B2 ZrRu (Pm-3m): calculated and measured properties

Lattice constant a. Calculations give 3.25 Å with PBE0, 3.259 Å with r²SCAN, 3.27 Å with GGA-PBE, 3.289 Å with RPBE, 3.237 Å with vdW-DF-cx, 3.249 Å with HSE, 3.203 Å with DFT-LDA, 3.255 Å with r2SCANh, 3.232 Å with GGA-PBEsol, 3.25 Å with MS2, 3.309 Å with LAK, 3.25 Å with r2SCAN+rVV10, 3.254 Å with r2SCAN+D4 and 3.236 Å with PBE+D3. Measurements give 3.25 Å (diffraction) and 3.253 Å (diffraction).

Volume. Calculations give 17.17 Å³/atom with PBE0, 17.61 Å³/atom with BEEF-vdW, 17.32 Å³/atom with r²SCAN, 18.64 Å³/atom with vdW-DF2, 17.35 Å³/atom with PET-OMATPES (a learned potential that was trained on r2SCAN), at its own relaxed structure and not DFT's, 17.21 Å³/atom with rev-vdW-DF2, 18.14 Å³/atom with LAK, 17.47 Å³/atom with GGA-PBE, 17.14 Å³/atom with HSE, 16.71 Å³/atom with revPBE+D3, 16.51 Å³/atom with DFT-LDA, 17.07 Å³/atom with r2SCAN+D3(BJ), 17.19 Å³/atom with SCAN and 16.88 Å³/atom with GGA-PBEsol. Experiment gives 17.21 Å³/atom (diffraction) and 17.16 Å³/atom (diffraction).

Melting point. Calculations give 2422 K with r²SCAN and 2301 K with GGA-PBEsol. Experiment gives 2403 K and 2100 °C, or 2373 K (CsCl type).